{"compound": "ordered Nb0.5Ta0.5Al", "space_group": "No. 65", "method": "r²SCAN+rVV10", "remark": "doubtful: it includes the strain energy of another functional's geometry", "formation energy [eV/atom]": -0.31}
{"compound": "In2CdZr", "space_group": "No. 123", "method": "WC", "remark": "doubtful", "mean Fermi velocity [10⁵ m/s]": 6.649}
{"compound": "Mg2BaAs2", "space_group": "No. 139", "method": "B1WC", "calculated band gap [eV]": 1.27}
{"compound": "ScPS", "space_group": "No. 129", "method": "r2SCAN meta-GGA", "formation energy [eV/atom]": -1.58}
{"compound": "Cu3Sr2O5", "space_group": "No. 65", "method": "SevenNet-0 (machine-learned potential)", "volume [Å³/atom]": 13.6}
{"compound": "Ni5Ti", "space_group": "No. 65", "system": "under uniaxial strain of -3% in the [001] direction", "method": "r2SCAN meta-GGA", "volume [Å³/atom]": 11.0}
{"compound": "ordered Y2Hf0.5Zr0.5N3", "space_group": "No. 12", "system": "(001) biaxial strain, ε = -1.2%", "method": "DFT (PBEsol)", "lowest optical phonon at the zone centre (negative if imaginary) [cm⁻¹]": 131.1}
{"compound": "ordered PbSnS0.5Se1.5", "space_group": "No. 25", "system": "under uniaxial strain of +1.5% in the [010] direction", "method": "r2SCAN meta-GGA", "longest distance from Se to its first shell of neighbours [Å]": 3.229, "mean transverse strain [%]": -0.096}
{"compound": "In2Pd", "space_group": "No. 225", "method": "DFT-LDA", "density of states within about 0.2 eV of the Fermi level [states/eV per atom]": 0.364, "mean Fermi velocity [10⁵ m/s]": 11.93, "shear modulus (Hill average) [GPa]": 28.83, "Young's modulus (Hill average) [GPa]": 79.00, "elastic constant C11 [GPa]": 136.5, "elastic constant C12 [GPa]": 83.86}
{"compound": "CdCsCl2Br", "space_group": "No. 123", "method": "r2SCAN meta-GGA", "lattice constant a [Å]": 5.276, "lattice constant c [Å]": 5.518, "density [g/cm³]": 4.282, "mean distance to the nearest neighbour [Å]": 2.881, "mean distance from Cs to its 12 nearest neighbours [Å]": 3.788}
{"compound": "ZnNa4As2", "space_group": "No. 166", "method": "DFT (PBEsol)", "elastic constant C13 [GPa]": 8.93, "elastic constant C33 [GPa]": 57.19, "elastic constant C44 [GPa]": 4.85, "Poisson's ratio (Hill average)": 0.294, "longitudinal speed of sound in a polycrystal [km/s]": 3.671, "transverse speed of sound in a polycrystal [km/s]": 1.983}
{"compound": "chalcopyrite MgSiP2", "method": "r2SCAN meta-GGA", "mean lattice thermal conductivity at 300 K [W/(m K)]": 26.93, "lattice thermal conductivity across the c axis at 300 K [W/(m K)]": 26.94, "lattice thermal conductivity along the c axis at 300 K [W/(m K)]": 26.91, "mean lattice thermal conductivity at 300 K with a single isotope of each element [W/(m K)]": 27.59}
{"compound": "In3Ga2AlP2As4", "space_group": "P1", "method": "SCAN+rVV10", "volume [Å³/atom]": 24.3}
{"compound": "ordered Cd0.25Hg0.25Zn0.5S", "space_group": "No. 156", "method": "TASK", "hole mass (harmonic mean over directions) [m_e]": 0.538}
{"compound": "TiHfTaSe6", "space_group": "P3m1", "method": "vdW-DF3-opt2", "density of states within about 0.2 eV of the Fermi level [states/eV per atom]": 0.379}
{"compound": "Ba2Sb2O7", "space_group": "No. 74", "method": "DD-RSH-CAM", "calculated smallest direct gap [eV]": 4.871}
{"compound": "AlAu2Zr", "space_group": "No. 71", "method": "PET-OMAD-S (machine-learned potential)", "volume [Å³/atom]": 17.7}
{"compound": "YC2", "space_group": "No. 69", "method": "DFT (PBEsol)", "volume [Å³/atom]": 13.5, "experiment": "YC2 (I4/mmm): volume 13.95 Å³/atom (diffraction)"}
{"compound": "RhRu2Sc3", "space_group": "No. 164", "method": "DFT-LDA", "formation energy [eV/atom]": -0.72}
{"compound": "ordered Mg0.2Zn0.8S0.2Se0.8", "space_group": "No. 160", "method": "DFT (PBEsol)", "hole mass (harmonic mean over directions) [m_e]": 0.278, "shear modulus (Hill average) [GPa]": 25.00, "Young's modulus (Hill average) [GPa]": 66.20, "elastic constant C11 [GPa]": 103.3, "elastic constant C12 [GPa]": 44.57}
{"compound": "Ir5Si", "space_group": "No. 65", "method": "HSE06 hybrid DFT", "volume [Å³/atom]": 13.7}
{"compound": "MoZrS4", "space_group": "No. 59", "method": "r2SCAN meta-GGA", "density of states within about 0.4 eV of the Fermi level [states/eV per atom]": 0.539}
{"compound": "ordered CuIn0.5Al0.5Se2", "space_group": "No. 82", "method": "r2SCAN meta-GGA", "lowest optical phonon at the zone centre (negative if imaginary) [cm⁻¹]": 59.99}
{"compound": "Cs5F4I", "space_group": "No. 12", "method": "DFT (PBEsol)", "remark": "without LO-TO splitting", "highest zone-center phonon [cm-1]": 203}
{"compound": "In2SrP2", "space_group": "No. 166", "system": "in the unit cell of CaIn2P2", "method": "DFT (PBEsol)", "calculated band gap [eV]": 0.50}
{"compound": "WSc2N4", "space_group": "No. 70", "method": "r2SCAN meta-GGA", "formation energy [eV/atom]": -1.34}
{"compound": "ordered CaAuAs0.5P0.5", "space_group": "No. 12", "method": "r2SCAN meta-GGA", "shear modulus (Hill average) [GPa]": 36.65, "Young's modulus (Hill average) [GPa]": 94.19, "highest zone-centre vibration of the computed cell [cm⁻¹]": 301.4, "Poisson's ratio (Hill average)": 0.285, "longitudinal speed of sound in a polycrystal [km/s]": 4.050, "transverse speed of sound in a polycrystal [km/s]": 2.221}
{"compound": "Mg3AuN", "space_group": "Pm-3m", "method": "DFT (PBEsol)", "bulk modulus [GPa]": 91}
{"compound": "AlNb", "space_group": "No. 63", "method": "r2SCAN meta-GGA", "volume [Å³/atom]": 16.9}
{"compound": "ordered Ba0.5Sr0.5CO3", "space_group": "No. 11", "method": "HSE06 hybrid DFT", "calculated band gap [eV]": 6.31}
{"compound": "GaB4As4Sb", "space_group": "I-4", "method": "DFT (PBEsol)", "calculated band gap [eV]": 0.90}
{"compound": "Ga2Lu2La", "space_group": "No. 139", "method": "HSE06 hybrid DFT", "lowest optical phonon at the zone centre (negative if imaginary) [cm⁻¹]": 62.44}